formula & space group & case & theory & remark & result & lab value \\
\hline
Pd2Cd & C2/m, No. 12 & on the lattice of Pd2In & r2SCAN+SOC & - & density of states within about 0.2 eV of the Fermi level 0.375 states/eV per atom & - \\
Ru2NiSn3 & Cmmm & - & DFT (PBEsol) & - & density of states within about 0.2 eV of the Fermi level 0.603 states/eV per atom; shear modulus (Hill average) 73.80 GPa; Young's modulus (Hill average) 190.4 GPa; Poisson's ratio (Hill average) 0.290; longitudinal speed of sound in a polycrystal 5.191 km/s; transverse speed of sound in a polycrystal 2.824 km/s & - \\
PbCdSe2 & I-42d, No. 122 & - & HSE06 hybrid DFT & - & volume 34.2 Å³ per atom & - \\
Ca5PdCu4 & P4/mmm & on the lattice of Ca5PdAg4 & OFR2 & - & density of states within about 0.2 eV of the Fermi level 0.612 states/eV per atom & - \\
Ag2HgSiS4 & Pmn2_1, No. 31 & -1.5% biaxial strain in the (001) plane & GW (G0W0 from PBEsol) & - & calculated band gap 1.35 eV & - \\
Ca6SnSiO2 & P4/mmm, No. 123 & - & SG4 & - & lowest optical phonon at the zone centre (negative if imaginary) 56.25 cm⁻¹ & - \\
Cu2InGaS4 & I-42m, No. 121 & at 1.5 GPa & HSEsol & - & calculated smallest direct gap 1.452 eV & - \\
thallium cobalt trichloride (TlCoCl3) & P6_3/mmc, No. 194 & spins up-down-up-down & PBEsol+SOC & - & largest spin moment on one atom 2.234 μB; largest orbital moment on one atom, in size 0.301 μB; energy relative to the parallel start 112.9 meV per Co atom & - \\
ZnHg2STe2 & P3m1, No. 156 & - & PET-MAD-S 1.6 (machine-learned potential) & - & energy of formation -0.30 eV per atom & - \\
Mg6SnO8 & Fm-3m, No. 225 & -0.75% biaxial strain in the (001) plane & HSE06 hybrid DFT & doubtful & hole mass (harmonic mean over directions) 1.522 m_e & - \\
Cs2ZnClI3 & Immm, No. 71 & - & DFT (PBEsol) & - & hole mass (harmonic mean over directions) 3.829 m_e; shear modulus (Hill average) 4.74 GPa; Young's modulus (Hill average) 12.80 GPa; Poisson's ratio (Hill average) 0.351; longitudinal speed of sound in a polycrystal 2.135 km/s & - \\
MnP-type palladium monogermanide & Pnma, No. 62 & - & r2SCAN meta-GGA & - & volume 16.1 Å³ per atom & volume 15.75 Å³/atom (diffraction) \\
Pb3Si2C3 & Fmm2 & - & MACE-MPA-0 (machine-learned potential) & doubtful: it relaxed to a cell whose proportions differ from the given one's by over 8% & energy of formation 0.64 eV per atom & - \\
cesium niobate (CsNbO3) & R3m, No. 160 & - & mBEEF & doubtful & hole mass (harmonic mean over directions) 2.803 m_e & - \\
VPd3 & P6_3/mmc, No. 194 & - & DFT (PBEsol) & - & volume 14.1 Å³ per atom & VPd3 (I4/mmm): volume 14.34 Å³/atom (diffraction) \\
ScBi2Se4 & R-3m, No. 166 & - & HSE06 hybrid DFT & - & density of states within about 0.2 eV of the Fermi level 0.380 states/eV per atom & - \\
K2PbSnGeTe4 & Cm & - & mBEEF & doubtful: it includes the strain energy of another functional's geometry & energy of formation -0.59 eV per atom & - \\
YSbCu2Te4 & P2/m, No. 10 & - & DFT (PBEsol) & - & volume 27.3 Å³ per atom & - \\
MoNbAs3 & C2/m, No. 12 & -0.8% biaxial strain in the (100) plane & DFT (PBEsol) & - & volume 17.5 Å³ per atom & - \\
Sc3ZnS & Cmcm, No. 63 & - & r2SCAN meta-GGA & - & energy of formation -1.04 eV per atom & - \\
HgMg4S2Te3 & R3m, No. 160 & - & DFT (PBEsol) & - & energy of formation -0.85 eV per atom & - \\
C7H4NiO2S7 & C2/c, No. 15 & at 4 GPa & r2SCAN+D3(BJ) & - & mean electron mass 2.25 electron masses & - \\
Au6InSn & P-6m2, No. 187 & - & DFT (PBEsol) & doubtful: two programs disagree under PBEsol & reflectance at 589 nm 66.78 %; refractive index at 589 nm 1.745; extinction coefficient at 589 nm 3.671; refractive index at 193 nm 1.506 & - \\
MgZrPt & P-62m, No. 189 & - & SevenNet-l3i5 (machine-learned potential) & without LO-TO splitting & top optical phonon 260 cm⁻¹ & - \\